DFT results

formula & space group & case & method & remark & result & experiment \\
\hline
AuNaP$_2$ & Cm & - & DFT (PBEsol) & doubtful: the gap is so narrow that the bands may be crossed or inverted & calculated smallest direct gap 1.166 eV & - \\
SnPb$_3$MgTe$_5$ & R3m & - & hybrid DFT (HSE06) & - & calculated smallest direct gap 0.949 eV; orientationally averaged effective hole mass (harmonic average) 0.127 mₑ & - \\
spinel zinc gallate & - & -1.5% [111] uniaxial strain, lateral dimensions fixed & DFT (PBEsol) & - & calculated smallest direct gap 2.725 eV & - \\
ordered Cs$_{1.5}$Na$_{1.5}$P & R$\bar{3}$m & - & hybrid DFT (HSE06) & - & calculated smallest direct gap 1.075 eV & - \\
Zn$_2$BeSe$_3$ & Imm2 & - & HISS+SOC & - & calculated smallest direct gap 3.450 eV & - \\
SrB2C2 & I4/mcm & on the lattice of CaB2C2 & hybrid DFT (HSE06) & - & calculated smallest direct gap 1.523 eV & - \\
LiSr2CuSb2 & P-6m2 & - & vdW-DF-C09 & doubtful: the result may owe much to the strain of another method's geometry & calculated smallest direct gap 0.739 eV & - \\
Ca2Zn5O7 & R3m & - & hybrid DFT (HSE06) & - & calculated smallest direct gap 2.480 eV & - \\
Ba2CuO2F & R-3m & - & hybrid DFT (HSE06) & - & calculated smallest direct gap 3.922 eV & - \\
Ir$_3$CoSb$_4$Se$_4$ & R3 & with the lattice vectors of CoIr$_3$Sb$_4$Te$_4$ & MS-PBEl & - & calculated smallest direct gap 1.194 eV & - \\
barium zirconate & R$\bar{3}$c & - & DD-r2SCANH & - & calculated smallest direct gap 5.470 eV & BaZrO3 (cubic perovskite, Pm-3m): smallest direct gap = 4.86 eV (UV-visible transmittance) \\
PtK$_2$Sb$_2$ & Cmcm & - & r2SCAN+SOC & - & calculated smallest direct gap 0.480 eV & - \\
trirutile zinc tantalate & - & +3% uniaxial deformation along [001] & DD-r2SCANH & - & calculated smallest direct gap 4.937 eV & unstrained ZnTa2O6 (Pbcn): band gap = 4.36 eV \\
CdMgK$_2$Sb$_2$ & P$\bar{4}$m2 & - & GW (G0W0@r2SCAN) & - & calculated smallest direct gap 1.294 eV & - \\
BiGa$_4$As$_3$ & P$\bar{4}$3m & - & LC-ωPBE & - & calculated smallest direct gap 4.669 eV & - \\
AlIn$_4$P$_4$Sb & R3m & - & r2SCAN50 & - & calculated smallest direct gap 2.195 eV & - \\